C12H8N2Te4 (P-1), at 1 GPa | r²SCAN+D3(BJ) | distance from Te to its farthest first-shell neighbor: 2.060 Å | relative volume variation: -4.856 %
β-platinum dioxide | r²SCAN | theoretical band gap E<sub>g</sub>: 0.79 eV; vs lab value: PtO2 (P-3m1): band gap 1.8 eV (nanostructure, quoted from Jin et al.)
Ag<sub>3</sub>Co<sub>3</sub>Al (R3m, no. 160), in the ferromagnetic phase | r²SCAN (remark: doubtful) | V/N: 14.3 Å3/atom
BeCd<sub>3</sub>S<sub>2</sub>Se<sub>2</sub> (R3m, no. 160) | HSE | V/N: 24.2 Å3/atom
LiBrF<sub>6</sub> (R-3m, no. 166) | GGA-PBEsol (remark: doubtful) | length of lattice vector c: 14.88 Å | ⟨d⟩ from the Li site to its 12 NNs: 2.986 Å
FeIr<sub>3</sub> (P6<sub>3</sub>/mmc, no. 194), in the MoIr<sub>3</sub> lattice | r²SCAN | spin polarization around the Fermi energy: 47.95 % | max. atomic spin moment m<sub>s</sub>: 3.236 μ_B
Ta2Ni3PdAu2 (Ibam), Ibam order with 25% unlike pairs | r²SCAN+rVV10 | density of states within about 0.4 eV of the Fermi energy: 0.659 states/eV per atom
C<sub>7</sub>H<sub>7</sub>N<sub>5</sub>O<sub>2</sub>S (P-1, no. 2), at a pressure of 1.5 GPa | r²SCAN+D3(BJ) | unit-cell parameter a: 6.593 Å | cell length b: 6.991 Å | length of lattice vector c: 9.869 Å | ρ: 1.791 g/cm3 | mean nearest-neighbour distance: 1.167 Å | shortest H–neighbor distance in the first coordination shell: 1.010 Å; vs lab value: C7H7N5O2S (P-1): a = 7.04, b = 7.171, c = 10.367 Å (single crystal, 296 K, single-crystal X-ray diffraction, on the paper's own axes)
Ti<sub>2</sub>NbVO<sub>8</sub> (P2/m, no. 10), under biaxial strain of +1.5% in the (001) plane | r²SCAN-L | max. atomic spin moment m<sub>s</sub>: 1.683 μ_B
PdGeS2Te (C2/m) | rev-vdW-DF2 | V/N: 24.1 Å3/atom
face-centered cubic gold, under biaxial strain of +1.5% in the (111) plane | rSCAN | V/N: 17.9 Å3/atom; vs lab value: unstrained Au (Fm-3m): volume 16.96 Å³/atom (diffraction)
YFe<sub>4</sub>Cu<sub>3</sub>O<sub>12</sub> (Im-3, no. 204), tetrahedral magnetic structure | AM05 (remark: doubtful) | total energy with respect to the ferromagnetically initialised state: 56.56 meV per Fe atom
C<sub>16</sub>H<sub>4</sub>Br<sub>4</sub>N<sub>4</sub> (P-1, no. 2), under biaxial strain of +2.4% in the (100) plane | r²SCAN+D3(BJ) | theoretical direct band gap: 1.726 eV
TaRuCoCu (Pmmm) | SOGGA | net spin moment: 0.15 μB per atom
TaNbPt3 (P4mm) | PET-OMat-S (machine-learned potential) | elastic tensor component C<sub>44</sub>: 99.01 GPa | ν (Hill average): 0.354
TiMoVO<sub>6</sub> (P-31c, no. 163), in the TiMoTaO<sub>6</sub> lattice | r²SCAN | theoretical band gap E<sub>g</sub>: 0.00 eV